Computed values

compound	symmetry	theory	G (polycrystalline average) [GPa]	orientation-averaged Young's modulus [GPa]	isotropic Poisson ratio ν	second-order elastic constant C11 [GPa]	second-order elastic constant C12 [GPa]	second-order elastic constant C13 [GPa]	experimental value
B4 Re1	No. 194	PBEsol	234	566	0.209	589	136	127	-
δ-MoN	No. 186	MS2	225	559	0.241	570	204	238	shear modulus 190 GPa (ultrasonic sound velocities)